Q: What does r2SCAN give for the point defect Mn_Zn (site 2 of 2) in magnesium zinc oxide (MgZn2O3) [P-3m1] (1 in 16)?
A: The length of lattice vector a is 3.009 angstrom, the lattice parameter c is 14.74 angstrom, the ⟨dNN⟩ (dopant site, 6-fold coordination) is 2.168 angstrom and the atomic volume change ΔΩ/Ω0 is 0.527 %.

Q: What does r2SCAN give for the point defect Cl_S in Sc6Te3SeS2 [C2/m] (16.7% Cl)?
A: The length of lattice vector a is 6.823 angstrom, the cell length b is 11.82 angstrom, the lattice parameter c is 6.926 angstrom, the ⟨dNN⟩ (dopant site, 6-fold coordination) is 2.826 angstrom and the atomic volume change ΔΩ/Ω0 is 0.963 %.

Q: What does r2SCAN give for the point defect Ga_Al in intermetallic NbNi2Al [P6_3/mmc] (1 in 8)?
A: The length of lattice vector a is 4.017 angstrom, the lattice parameter c is 7.671 angstrom, the ⟨dNN⟩ (dopant site, 6-fold coordination) is 2.419 angstrom and the atomic volume change ΔΩ/Ω0 is -0.036 %.

Task: estimate the HSE06 result for the point defect Nb_Te in Fr4TeO5 [I4] (1 in 4).
Answer: length of lattice vector a 9.108 angstrom, lattice parameter c 6.246 angstrom, ⟨dNN⟩ (dopant site, 5-fold coordination) 1.931 angstrom and atomic volume change ΔΩ/Ω0 -0.078 %

Task: estimate the r2SCAN result for Ga6Al2N7P [P3m1].
Answer: length of lattice vector a 6.466 angstrom and lattice parameter c 21.36 angstrom

Task: estimate the r2SCAN result for tin bismuth telluride (Sn4BiTe5) [I4/m].
Answer: length of lattice vector a 10.11 angstrom, lattice parameter c 6.376 angstrom, crystal density 6.738 g/cm³, average nearest-neighbor distance ⟨dNN⟩ 3.170 angstrom and minimum interatomic distance 3.166 angstrom

Q: What does r2SCAN give for Ga2SiTe [I-42d]?
A: The length of lattice vector a is 5.908 angstrom and the lattice parameter c is 11.83 angstrom.

In the lab, SrMnF6 (R-3m) shows a = 7.02, c = 6.78 Å (BaGeF6 type, powder, X-ray diffraction) and a density of 4.43 g/cm³ (BaGeF6 type, powder, X-ray density).
Task: estimate the PBEsol result for strontium manganese fluoride (SrMnF6) [R-3m].
Answer: length of lattice vector a 7.112 angstrom, lattice parameter c 6.742 angstrom, crystal density 4.327 g/cm³, average nearest-neighbor distance ⟨dNN⟩ 1.917 angstrom and average distance from Sr to its 12 nearest neighbors 2.680 angstrom

Task: estimate the r2SCAN result for the point defect Au_Pt in intermetallic YbPt2 [Fd-3m] (1 in 16).
Answer: length of lattice vector a 7.635 angstrom, ⟨dNN⟩ (dopant site, 6-fold coordination) 2.720 angstrom and atomic volume change ΔΩ/Ω0 0.667 %

Task: estimate the r2SCAN result for the point defect Nb_Ta in zirconium tantalum silicide (Zr3TaSi2) [Fmm2] (1 in 6).
Answer: length of lattice vector a 5.244 angstrom, cell length b 9.058 angstrom, lattice parameter c 9.287 angstrom, ⟨dNN⟩ (dopant site, 15-fold coordination) 3.157 angstrom and atomic volume change ΔΩ/Ω0 0.109 %

Task: estimate the PBEsol result for the point defect Mo_Cr (12-fold site) in chromium phosphide (Cr5P4) [I4/m] (1 in 15).
Answer: length of lattice vector a 8.754 angstrom, lattice parameter c 2.943 angstrom, ⟨dNN⟩ (dopant site, 12-fold coordination) 2.558 angstrom and atomic volume change ΔΩ/Ω0 1.700 %

Q: What does r2SCAN give for Ti6As2O [C2/m]?
A: The length of lattice vector a is 9.961 angstrom, the cell length b is 3.350 angstrom, the lattice parameter c is 7.867 angstrom, the crystal density is 5.733 g/cm³, the average nearest-neighbor distance ⟨dNN⟩ is 2.314 angstrom and the angle β between the conventional lattice vectors a and c is 91.22 deg.

Task: estimate the r2SCAN result for barium zinc gallium germanide (Ba2Zn4Ga3Ge) [C222].
Answer: length of lattice vector a 6.342 angstrom, cell length b 6.344 angstrom and lattice parameter c 10.90 angstrom

Task: estimate the r2SCAN result for Sc2RuPd [P4/mmm].
Answer: length of lattice vector a 3.254 angstrom and lattice parameter c 6.419 angstrom

Measurements on PtS2 (P-3m1) find a = 3.543, c = 5.039 Å (Cd(OH)2 type, 293 K, X-ray powder diffraction) and a density of 7.66 g/cm³ (hexagonal, powder).
Q: What does r²SCAN+D3(BJ) give for 1T-PtS2 [P-3m1]?
A: The length of lattice vector a is 3.552 angstrom, the lattice parameter c is 5.081 angstrom, the crystal density is 7.754 g/cm³, the average nearest-neighbor distance ⟨dNN⟩ is 2.387 angstrom and the average distance from S to its 3 nearest neighbors is 2.387 angstrom.

Task: estimate the r2SCAN result for the point defect N_O (site 1 of 3) in strontium iron oxide (Sr3Fe2O7) [I4/mmm] (1 in 28).
Answer: length of lattice vector a 3.833 angstrom, lattice parameter c 20.01 angstrom, ⟨dNN⟩ (dopant site, 2-fold coordination) 1.858 angstrom and atomic volume change ΔΩ/Ω0 -0.371 %

Q: What does HSE06 give for Sr substituting for Ca (next to 7 Se) in CaAsSe3 [P1] (16.7% Sr)?
A: The length of lattice vector a is 5.974 angstrom, the cell length b is 6.001 angstrom, the lattice parameter c is 8.339 angstrom, the ⟨dNN⟩ (dopant site, 7-fold coordination) is 3.162 angstrom and the atomic volume change ΔΩ/Ω0 is 1.416 %.

Q: What does r2SCAN give for Al substituting for Si in Zr5Sn3Si [P63/mcm] (1 in 4)?
A: The length of lattice vector a is 8.680 angstrom, the lattice parameter c is 5.888 angstrom, the ⟨dNN⟩ (dopant site, 8-fold coordination) is 2.786 angstrom and the atomic volume change ΔΩ/Ω0 is 0.291 %.

Task: estimate the r2SCAN result for the point defect Co_Ni (site 3 of 3) in platinum palladium nickel germanide (Pt4PdNi3Ge8) [Cm] (1 in 6).
Answer: length of lattice vector a 11.17 angstrom, cell length b 7.171 angstrom, lattice parameter c 6.062 angstrom, ⟨dNN⟩ (dopant site, 6-fold coordination) 2.418 angstrom and atomic volume change ΔΩ/Ω0 -0.375 %

Task: estimate the r2SCAN result for ScPt2Si2 [P4/nmm].
Answer: length of lattice vector a 3.931 angstrom and lattice parameter c 10.46 angstrom

In experiments on LiNbF6 (R-3), a = 5.318, c = 13.586 Å (299 K, synchrotron powder XRD).
Q: What does PBEsol give for lithium niobium fluoride (LiNbF6) [R-3]?
A: The length of lattice vector a is 5.508 angstrom and the lattice parameter c is 13.57 angstrom.

Q: What does r2SCAN give for the point defect Sn_Ga in calcium gallium germanide (Ca5GaGe2) [I4/mcm] (1 in 4)?
A: The length of lattice vector a is 7.771 angstrom, the lattice parameter c is 14.98 angstrom, the ⟨dNN⟩ (dopant site, 8-fold coordination) is 3.351 angstrom and the atomic volume change ΔΩ/Ω0 is 0.578 %.

Task: estimate the PBEsol result for MgAl2GeO6 [C2/c].
Answer: length of lattice vector a 8.759 angstrom, cell length b 10.21 angstrom, lattice parameter c 5.550 angstrom, crystal density 3.652 g/cm³, average nearest-neighbor distance ⟨dNN⟩ 1.803 angstrom and angle β between the conventional lattice vectors a and c 115.2 deg

Q: What does PBEsol give for ordered Hg0.25Zn0.75Te [Pmm2]?
A: The length of lattice vector a is 4.356 angstrom, the cell length b is 8.727 angstrom, the lattice parameter c is 6.170 angstrom, the crystal density is 6.423 g/cm³, the average nearest-neighbor distance ⟨dNN⟩ is 2.647 angstrom and the average distance from Zn to its 4 nearest neighbors is 2.632 angstrom.

Q: What does r2SCAN give for yttrium ruthenium platinum silicide (Y2Ru3PtSi4) [P-4m2]?
A: The length of lattice vector a is 4.118 angstrom and the lattice parameter c is 9.766 angstrom.

Q: What does r2SCAN give for the point defect Br_Cl (next to 5 Ag and 1 Na) in sodium silver chloride (NaAg2Cl3) [I4/mmm] (1 in 15)?
A: The length of lattice vector a is 3.943 angstrom, the lattice parameter c is 16.78 angstrom, the ⟨dNN⟩ (dopant site, 6-fold coordination) is 2.856 angstrom and the atomic volume change ΔΩ/Ω0 is 1.053 %.

Q: What does r2SCAN give for intermetallic IrAgCu6 [P4/mmm]?
A: The length of lattice vector a is 3.701 angstrom and the lattice parameter c is 7.348 angstrom.

Task: estimate the r2SCAN result for the point defect Bi_As (next to 3 Pd and 6 Zr) in zirconium palladium arsenide (ZrPdAs) [P31m] (1 in 9).
Answer: length of lattice vector a 6.783 angstrom, lattice parameter c 4.004 angstrom, ⟨dNN⟩ (dopant site, 9-fold coordination) 2.891 angstrom and atomic volume change ΔΩ/Ω0 2.614 %

Q: What does r2SCAN give for the point defect In_Zn in ordered Mg0.5Zn0.5S [P-4m2] (1 in 8)?
A: The length of lattice vector a is 3.944 angstrom, the lattice parameter c is 5.577 angstrom, the ⟨dNN⟩ (dopant site, 4-fold coordination) is 2.659 angstrom and the atomic volume change ΔΩ/Ω0 is 2.821 %.

Task: estimate the PBEsol result for indium copper cobalt antimonide (In3Cu2Co2Sb3) [P3m1].
Answer: length of lattice vector a 4.125 angstrom, lattice parameter c 12.84 angstrom, crystal density 8.374 g/cm³, average nearest-neighbor distance ⟨dNN⟩ 2.567 angstrom and minimum interatomic distance 2.449 angstrom

Q: What does r2SCAN give for Rb4KI5 [Immm]?
A: The length of lattice vector a is 5.185 angstrom, the cell length b is 7.348 angstrom and the lattice parameter c is 25.96 angstrom.

Task: estimate the PBEsol result for Fe2PtPd [P2/m].
Answer: length of lattice vector a 5.363 angstrom, cell length b 2.680 angstrom and lattice parameter c 7.878 angstrom